First-principles data

At the HSE06 level, Hg4ZnS4Te (space group Imm2, no. 44) shows a volume of 26.3 Å³/atom.
According to PET-MAD-S 1.6+D3(BJ) (machine-learned potential), Ta3Nb3As3Sb2P (space group C2, no. 5) (-2.25% isotropic strain within the (001) plane) has a volume of 17.5 Å³/atom.
According to PBEsol, Fe3N (space group P6322) has a volume of 9.6 Å³/atom. In experiments on it, the volume is 10.58 Å³/atom (diffraction).
According to r2SCAN, AlHBr (space group Immm, no. 71) (remark: doubtful: it relaxed to a cell whose proportions differ from the given one's by over 8%) has a volume of 28.0 Å³/atom.
At the MACE-MPA-0 (machine-learned potential) level, Pd2PtSn (space group P4/mmm) (-3% biaxial strain in the (001) plane) shows a volume of 16.3 Å³/atom.
At the HISS level, Cd4S3Te (space group Pmn21, no. 31) shows a volume of 27.2 Å³/atom.
According to r2SCAN, KLaTe2 (space group R3m, no. 160) has a volume of 39.8 Å³/atom. Measurements on KLaTe2 (R-3m) find a volume of 38.36 Å³/atom (diffraction).
At the PBEsol+D3 level, MgO2 (space group Pa-3) shows a volume of 9.5 Å³/atom.
According to MS1, SrMg2Ti2O7 (space group Imm2, no. 44) has a volume of 11.1 Å³/atom.
At the HSE12 level, Sc2SiO5 (space group Cmc21, no. 36) shows a volume of 11.4 Å³/atom.
At the AM05 level, ScAl2 (space group P6/mmm, no. 191) shows a volume of 18.0 Å³/atom.
At the r2SCAN level, La3TaO7 (space group C2221, no. 20) shows a volume of 15.2 Å³/atom.
According to PET-OMat-S+D3(BJ) (machine-learned potential), WSSe (space group R3m, no. 160) has a volume of 18.7 Å³/atom.
According to HSE06+D3, CuC2N3 (space group Cmcm, no. 63) has a volume of 14.5 Å³/atom.
According to PET-MAD-S 1.6 (machine-learned potential), RhIn2 (space group Fm-3m, no. 225) has a volume of 21.1 Å³/atom.
According to rVV10, V2MoTe6 (space group C2/m, no. 12) (uniaxial strain ε = -2.25% along [010]) has a volume of 25.9 Å³/atom.